orthorhombic Zn₆Ag₆Mg (space group Immm) was studied in r2SCAN meta-GGA, where its average volume per atom equals 16.2 Å3/atom. triclinic AlC₃NH₈Cl₂ (space group P1̄) was studied in r²SCAN+rVV10, where its average volume per atom equals 11.1 Å3/atom. hexagonal RuMn₃Nb₂ (space group P6₃/mmc) was studied in r2SCAN meta-GGA, where its average volume per atom equals 14.8 Å3/atom. orthorhombic AlCu (space group Cmcm) was studied in r2SCAN meta-GGA, where its average volume per atom equals 13.3 Å3/atom. In the lab, AlCu (C2/m) shows a volume of 14.03 Å³/atom (diffraction). monoclinic ZrKRbO₃ (space group C2/c) was studied in r2SCAN meta-GGA, where its average volume per atom equals 19.4 Å3/atom. tetragonal PdRb₂Br₅ (space group P4/mmm) was studied in r²SCAN+rVV10, where its average volume per atom equals 34.0 Å3/atom. monoclinic SnHfS₃ (space group P2₁/m) was studied in r²SCAN+rVV10, where its average volume per atom equals 23.9 Å3/atom. When SnHfS3 (Pnma) is measured, the volume is 23.42 Å³/atom (diffraction). CrNi14Cu (space group P4/mmm) was studied in r2SCAN meta-GGA, where its average volume per atom equals 10.7 Å3/atom. hexagonal GaNi₃La₂ (space group P6₃/mmc) was studied in r2SCAN meta-GGA, where its average volume per atom equals 20.2 Å3/atom. Tl4Dy3TmS8 (space group R-3m) was studied in r²SCAN+rVV10, where its average volume per atom equals 25.4 Å3/atom. monoclinic Mo₂BiRbO₈ (space group P2₁/c) was studied in r2SCAN meta-GGA, where its average volume per atom equals 15.5 Å3/atom. Within r2SCAN meta-GGA, tetragonal Ga₂CuPtLa (space group P4/nmm) is found to have an average volume per atom of 18.6 Å3/atom.